[HSE06] MoPt3Al2 (P4/mmm, tetragonal), lattice fixed to that of MoRu3Al2: calculated band gap = 0.00 eV
[GW (G₀W₀@r2SCAN)] HfSSe (P3m1, trigonal), 4 GPa: calculated band gap = 0.95 eV
[r²SCAN] CePdGa6 (P4/mmm, tetragonal): calculated band gap = 0.00 eV
[SCAN] B3 BeTe, +1% [001] uniaxial strain, lateral dimensions fixed: calculated band gap = 2.24 eV; vs lab value: unstrained BeTe (F-43m): band gap = 2.8 eV (indirect)
[HSE06] MgYNO (P4/mmm, tetragonal): calculated band gap = 2.22 eV
[HSE06] CsRbH2S2 (Pm, monoclinic), (100) plane strained biaxially by -0.75%: calculated band gap = 4.16 eV
[HSE06] SrNiF6 (R-3m, rhombohedral), 12 GPa: calculated band gap = 4.06 eV
[HISS] Ta2CrIr (P4/mmm): calculated band gap = 0.00 eV
[HSE06] BeZnTe2 (P-4m2, tetragonal): calculated band gap = 2.56 eV
[HSE06] InAl4N2As3 (I-4m2, tetragonal): calculated band gap = 0.00 eV
[HSE06] Ti6In2O (P4/mmm, tetragonal): calculated band gap = 0.00 eV
[DD-r2SCANH+SOC] LaBiO2S (P2_1/m, monoclinic): calculated band gap = 3.57 eV
[evGW@r2SCAN] stannite-type Cu2CdSiTe4: calculated band gap = 1.01 eV
[HSE06] Sr3PBr3 (Pm-3m, cubic): calculated band gap = 2.32 eV
[r²SCAN] Fe2CoNiPd4P4 (I-42m, tetragonal), +2.25% shear, axes [100] and [001]: calculated band gap = 0.00 eV
[HSE06] Pb4CdSnS6 (P-3m1, trigonal): calculated band gap = 0.76 eV
[r²SCAN] Zr5Mo2 (I4/mmm, tetragonal): calculated band gap = 0.00 eV
[DD-PBE0] Mg2AgAlTe4 (I-42m, tetragonal): calculated band gap = 2.71 eV
[HSE06] GeSiC2 (R3m), +1.2% shear strain between [1-100] and [0001]: calculated band gap = 1.02 eV
[GGA-PBEsol] MgZnHfTiN4 (P2/m, monoclinic), (001) plane strained biaxially by +2.4%: calculated band gap = 0.75 eV
[HSE06] NbAg2 (P6/mmm): calculated band gap = 0.00 eV
[HSE06] TiRu2P2 (I4/mmm, tetragonal), lattice fixed to that of ScRu2P2: calculated band gap = 0.00 eV
[HSE06] Y2S3 (Fddd, orthorhombic): calculated band gap = 2.74 eV; vs lab value: Y2S3 (monoclinic, P21/m): band gap = 2.58 eV
[HISS+SOC] KRbCa2AsSb (P4mm, tetragonal): calculated band gap = 2.09 eV
[CAM-B3LYP] La2Zr2O5Te2 (I4/mmm, tetragonal), 3 GPa: calculated band gap = 4.27 eV
[HSE06] BaLaCuO4 (I4mm), +1% biaxial strain in the (001) plane (remark: doubtful: it relaxed to a cell whose proportions differ from the given one's by over 8%): calculated band gap = 0.00 eV
[HSE06] Pt6GaGe (I-42m, tetragonal): calculated band gap = 0.00 eV
[HSE06] Ge (P4_32_12, tetragonal), +3.38% shear, axes [110] and [001]: calculated band gap = 0.88 eV
[DD-r2SCANH] α-AgGaO2, +1% [11-20] uniaxial strain: calculated band gap = 2.48 eV; vs lab value: unstrained AgGaO2 (3-layer polytype, R-3m): band gap = 2.5 eV (powder, diffuse reflectance)
[HSE12s+SOC] CrB-type ScSi: calculated band gap = 0.00 eV; vs lab value: band gap = 0 eV (metallic, no gap)
[r²SCAN] Hg3Mg2Zn2Se7 (P1): calculated band gap = 0.99 eV
[DD-r2SCANH] SrPbF6 (P312, trigonal): calculated band gap = 9.27 eV